First-principles data

At the DD-r2SCANH level, Ba₄H₄At₃I [No. 107] shows a calculated band gap of 4.38 eV. According to HISS, Sr₂CN₂F₂ [No. 164] (uniaxially strained by -1% along [11̄00]) has a calculated band gap of 5.60 eV. According to DFT-PBEsol, MgHg₂Be₂S₅ [No. 44] has a calculated band gap of 0.82 eV. According to HSEsol, Hf2PdSi2 [Immm] has a calculated band gap of 0.00 eV. According to PBEsol+DMFT, LaAuMn2 [R3m] (remark: not the ground state) has a calculated band gap of 0.00 eV. At the DFT-PBEsol level, NbAgCo₃Ni [No. 160] ((0001) plane strained biaxially by +0.75%) shows a calculated band gap of 0.00 eV. At the DFT-HSE06 level, α-SnS [Pnma] (+3% biaxial strain in the (100) plane) (remark: doubtful: the result may owe much to the strain of another method's geometry) shows a calculated band gap of 1.72 eV. Measurements on unstrained SnS (orthorhombic layered, Pnma) find a band gap of 1.15 eV (80 K, optical absorption). According to DFT-HSE06, Cu₂SnGeTe₄ [No. 121] (remark: doubtful) has a calculated band gap of 0.29 eV.